Within PET-OMat-S (machine-learned potential), Hf₅TaC₄ (P3m1) is found to have a V/N of 15.0 Å³ per atom. Within SevenNet-0 (machine-learned potential), HgZnO₂ (P3m1) is found to have a V/N of 15.1 Å³ per atom. Within DFT-PBEsol, MnCu₃ (Cmmm) (remark: not the ground state) is found to have a V/N of 11.8 Å³ per atom. Within GFN1-xTB (tight binding), In₈P₇As (R3) (-2.4% uniaxial deformation along [0001]) is found to have a V/N of 23.6 Å³ per atom. Within DFT-PBE, MnRhNiPb (F4̄3m) is found to have a V/N of 15.7 Å³ per atom. Hf4PdCd (C2/m) (-2% uniaxial strain along [010]) was studied in DFT-PBE, where its V/N equals 20.7 Å³ per atom. Within PET-OMat-S (machine-learned potential), LuScAl₂O₆ (P4/mmm) (at 6 GPa) is found to have a V/N of 9.6 Å³ per atom. Within SevenNet-0 (machine-learned potential), CaLaTi₂O₆ (Fm3̄m) (at 4.5 GPa) is found to have a V/N of 11.8 Å³ per atom. Ti₂CrN₃ (Immm) was studied in MACE-MPA-0 (machine-learned potential), where its V/N equals 9.1 Å³ per atom. In the lab, Ag (Fm-3m) shows a volume of 17.06 Å³/atom (diffraction). fcc Ag was studied in GFN1-xTB (tight binding), where its V/N equals 18.9 Å³ per atom. PbAl₂TiO₆ (I4̄2m) was studied in MACE-MPA-0 (machine-learned potential), where its V/N equals 10.5 Å³ per atom. LaP5 (P21/m) (+0.75% biaxial strain in the (001) plane) was studied in MACE-MPA-0+D3(BJ) (machine-learned potential) (remark: doubtful: it relaxed to a cell whose proportions differ from the given one's by over 8%), where its V/N equals 19.3 Å³ per atom. CdZn₂SeTe₂ (Cm) was studied in DFT-PBEsol, where its V/N equals 27.8 Å³ per atom. Ti₄VC₂N₃ (R3m) was studied in DFT-r2SCAN, where its V/N equals 9.6 Å³ per atom. Within DFT-PBE, LaYSc₂O₆ (P3̄m1) is found to have a V/N of 14.5 Å³ per atom. As measured, Ni3B (Pnma) at ambient pressure has a volume of 9.48 Å³/atom (293 K, diffraction). Ni₃B (Pnma) (at 6 GPa) was studied in DFT-r2SCAN, where its V/N equals 9.0 Å³ per atom.